Simulation summary

Within DFT-PBEsol, monoclinic intermetallic CaSn2Bi2 in #11 is found to have a density of states N(E) averaged over approximately E_F ± 0.4 eV of 0.451 states/eV per atom.
Within HISS, a nanosheet of Ga3InSSe3 (remark: doubtful) is found to have an ionization potential (IP) of 6.66 eV.
Zinc replacing magnesium in post-perovskite magnesium metagermanate in #63 (site fraction 1/6) was studied in DFT-HSE06, where its cell length a equals 2.805 Å, its b lattice parameter equals 9.354 Å, its lattice constant c equals 6.941 Å, its average bond length at the dopant site (8 nearest neighbors) equals 2.254 Å and its lattice volume change on a per-atom basis equals 0.424 %.
The (010) surface plane of orthorhombic Ca2Zn3Ge (calcium zinc germanide) in #26 (film thickness 7.7 Å) was studied in DFT (LDA) (remark: doubtful: it includes the strain energy of another functional's geometry), where its surface energy σ equals 1.38 J/m².
monoclinic CsFeI3 (cesium iron iodide) in #12 was studied in DFT-r2SCAN, where its incompressibility equals 9 GPa.
Experiment gives CdZn3Se4 (alloy, F-43m) a band gap of 2.46 eV (film, 15 K, photoluminescence). CdZn3Se4 in Cm was studied in RS-DDH, where its calculated largest spacing between adjacent energy levels near the Fermi level equals 2.167 eV and its calculated highest occupied to lowest unoccupied eigenvalue gap equals 2.167 eV.
Within DFT-PBEsol, the (110) surface plane of orthorhombic WTiO4 (tungsten titanium oxide) in #26 (film thickness 7.2 Å) is found to have a surface energy σ of 0.66 J/m².
Within rVV10, a neutral vacant tin site (site 2 of 2) in trigonal Pt2S3Se5Sn2 in #156 (simulation box of 48 atoms) is found to have a density of states N(E) averaged over approximately E_F ± 0.4 eV of 0.296 states/eV per atom.